| Compound | Symmetry | Case | Method | Result | lab value |
|---|---|---|---|---|---|
| LiCuGaAlS4 | No. 82 | - | r2SCAN+rVV10 | total magnetic moment per atom 0.00 μB per atom | - |
| Cs2CaMgF6 | Pm-3m | - | r2SCAN+rVV10 | calculated density 4.54 g/cm^3; E_compound − E_competing phases 28 meV per atom; cohesive energy of the solid 4.74 eV atom⁻¹ | - |
| ordered Ga0.25Al0.75N | No. 6 | - | HSE | theoretical E_gap 4.95 eV | Ga0.25Al0.75N (alloy, wurtzite, P63mc): band gap = 5.25 eV (film, 300 K, deep-UV photoluminescence) |
| Au5Ga6Al6Si | Cm | - | r²SCAN | E_f -0.28 eV atom⁻¹ | - |
| cubic pyrochlore Sc2Ge2O7 | - | - | r²SCAN | calculated density 5.20 g/cm^3; E_compound − E_competing phases -8 meV per atom; cohesive energy of the solid 6.02 eV atom⁻¹ | - |
| TlMgI3 | No. 62 | (101) slab | r²SCAN | surface energy σ 0.16 J/m² | - |
| CaZr20Nb6N27 | R-3m | neutral N vacancy | r²SCAN | ΔM_tot per vacancy 0.00 Bohr magnetons | - |
| KDySiO4 | No. 62 | - | r²SCAN | electronic part of the relative permittivity at the r²SCAN level 2.92 | - |
| TiTa2Co3Si2P | No. 44 | - | HSE | theoretical minimum direct band gap 2.11 eV; theoretical SOC-corrected band gap 1.83 eV | - |
| CuZrTiO5 | P212121 | (103) surface | r2SCAN+U+rVV10 | surface energy σ 1.15 J/m² | - |
| LuZr2TaPbC3 | P63mc | - | r²SCAN | E_f -0.81 eV atom⁻¹ | - |
| Sr2CdS3 | Pnma | - | r2SCAN+rVV10 | total magnetic moment per atom 0.00 μB per atom | - |
| Ga14RhSiN16 | No. 8 | - | r²SCAN | E_f -0.56 eV atom⁻¹ | - |
| SbF5 | No. 15 | - | r2SCAN+rVV10 | cell volume per atom 13.4 Å³ per atom | - |
| Lu8Si8O27 | P1 | - | HSE | theoretical E_gap 4.30 eV | - |
| Mg4ZrS5 | P63/mmc | - | r²SCAN | total magnetic moment per atom 0.00 μB per atom | - |